Computed values

compound & symmetry & case & method & atomic volume [Å³ per atom] & experiment \\
\hline
ordered GeSe$_{0.5}$Te$_{0.5}$ & R$\bar{3}$m & - & DFT (PBE) & 25.1 & - \\
Sr2ZrRuO6 & I4/m & - & DFT (r2SCAN) & 13.0 & - \\
potassium chromite & C2/m & -1% biaxial strain in the (100) plane & DFT (PBEsol) & 11.6 & unstrained KCrO2 (R-3m): volume = 11.97 Å³/atom (diffraction) \\
InAlPSb & P-4m2 & - & MACE-MPA-0 (machine-learned potential) & 27.7 & - \\
AlNb$_2$Mo$_3$Co$_7$ & R3m & - & DFT (PBEsol) & 12.5 & - \\
high-temperature cubic Ni$_3$Sn & - & - & DFT (PBEsol) & 12.5 & volume = 13.37 Å³/atom (diffraction) \\
W$_2$MoO$_9$ & Cmmm & -1.5% biaxial strain in the (100) plane & MACE-MPA-0 (machine-learned potential) & 15.3 & - \\
ZrWN2 & P-6m2 & +1% uniaxial strain along [0001] & DFT (PBE) & 11.1 & - \\
NbMnN & I4$_1$md & -1% biaxial strain in the (001) plane & DFT (PBEsol) & 11.3 & - \\
K$_3$AgO$_2$ & Pn$\bar{3}$m & at 4 GPa & DFT (PBEsol) & 17.8 & K3AgO2 (P212121) at ambient pressure: volume = 21.24 Å³/atom (diffraction) \\
ScTlS$_2$ & P6$_3$/mmc & +1% biaxial strain in the (10-10) plane & DFT (LDA) & 21.8 & - \\
TiNbSi$_4$ & Amm2 & - & DFT (PBEsol) & 14.3 & - \\
Ag5Cu2Al5 & P3m1 & - & DFT (LDA) & 15.0 & - \\
Sn5C4Ge & R3m & at 10 GPa & DFT (PBEsol) & 16.5 & - \\
NiCo$_2$Si$_2$ & P3m1 & - & MACE-MPA-0 (machine-learned potential) & 11.9 & - \\
B1 scandium antimonide & - & - & DFT (PBE) & 25.4 & volume = 24.87 Å³/atom (diffraction) \\